[PBEsol] hexagonal La2Ni2GeAs (space group No. 187) (remark: without LO-TO splitting): top zone-centre optical mode = 245 1/cm
[PBEsol] tetragonal LuScZnIn (space group No. 139) (remark: without LO-TO splitting): top zone-centre optical mode = 207 1/cm
[r2SCAN] Cs2SnCl5I (space group I4mm), on the lattice of Cs2GeCl5I (remark: without LO-TO splitting): top zone-centre optical mode = 298 1/cm
[HSE06] Mn2CoSn (space group F-43m), +2.4% uniaxial strain along [111] (remark: without LO-TO splitting): top zone-centre optical mode = 238 1/cm
[PBEsol] orthorhombic SrAgZnAl2 (space group No. 44) (remark: without LO-TO splitting): top zone-centre optical mode = 309 1/cm
[r2SCAN] monoclinic ordered Al0.25Ga0.75P0.5Sb0.5 (space group No. 5), biaxial ε∥ = -3%, (100) plane (remark: without LO-TO splitting): top zone-centre optical mode = 441 1/cm
[PBEsol] cubic Rb2NaIrF6 (space group No. 225) (remark: without LO-TO splitting): top zone-centre optical mode = 561 1/cm
[r2SCAN] cubic perovskite BaMoO3 (space group No. 221), +3.6% biaxial (001) strain at constant perpendicular cell length (remark: without LO-TO splitting): top zone-centre optical mode = 488 1/cm
[PBEsol] hexagonal Y3CuSnS7 (space group No. 173), +3% biaxial (0001) strain at constant perpendicular cell length (remark: without LO-TO splitting): top zone-centre optical mode = 375 1/cm
[LDA] Ag4Zn (space group Immm) (remark: without LO-TO splitting): top zone-centre optical mode = 193 1/cm
[PBEsol] In2O3 (space group P31c) (remark: without LO-TO splitting): top zone-centre optical mode = 627 1/cm; vs measured: In2O3 (Ia-3): highest zone-centre phonon = 636 cm⁻¹ (at 10 K, by Raman spectroscopy, on a single crystal)
[r2SCAN] rhombohedral Rb3TeO3F3 (space group No. 146) (remark: without LO-TO splitting): top zone-centre optical mode = 779 1/cm
[HSE06+D3] hexagonal ordered GaTe0.5Se0.5 (space group No. 187), under uniaxial strain of +2.4% in the [11-20] direction, other dimensions fixed (remark: without LO-TO splitting): top zone-centre optical mode = 296 1/cm
[r2SCAN+rVV10] trigonal GeSb4Te7, +0.75% axial strain in the [11-20] direction (remark: without LO-TO splitting): top zone-centre optical mode = 174 1/cm
[PBEsol] cubic HfPdZn2 (space group No. 216) (remark: without LO-TO splitting): top zone-centre optical mode = 183 1/cm
[SOGGA] rhombohedral ordered Cd0.25Hg0.25Zn0.5Te (space group No. 160) (remark: without LO-TO splitting): top zone-centre optical mode = 187 1/cm
[PET-MAD-S 1.6 (machine-learned potential)] Cd2SSe (space group P-4m2) (remark: without LO-TO splitting): top zone-centre optical mode = 276 1/cm
[PET-OMAD-S (machine-learned potential)] trigonal Sr3Ag2Mg2P4 (space group No. 164), biaxial ε∥ = +1%, (10-10) plane (remark: without LO-TO splitting): top zone-centre optical mode = 318 1/cm
[PBEsol] tetragonal LiCd2GaS4 (space group No. 121) (remark: without LO-TO splitting): top zone-centre optical mode = 347 1/cm
[r2SCAN] hexagonal RuPd5 (space group No. 189), under uniaxial strain of +3% in the [11-20] direction, other dimensions fixed (remark: without LO-TO splitting): top zone-centre optical mode = 206 1/cm
[PET-OMat-S (machine-learned potential)] orthorhombic BaSrCaFeO5 (space group No. 44), under 2 GPa (remark: without LO-TO splitting): top zone-centre optical mode = 580 1/cm
[r2SCAN] rhombohedral Y2ZnFe3 (space group No. 166) (remark: doubtful; without LO-TO splitting): top zone-centre optical mode = 197 1/cm
[PET-OMat-S (machine-learned potential)] orthorhombic MgZr3Cu2NiAl2 (space group No. 38) (remark: without LO-TO splitting): top zone-centre optical mode = 334 1/cm
[PBEsol] triclinic RbLi2InBr5Cl (space group No. 1), under 2 GPa (remark: without LO-TO splitting): top zone-centre optical mode = 319 1/cm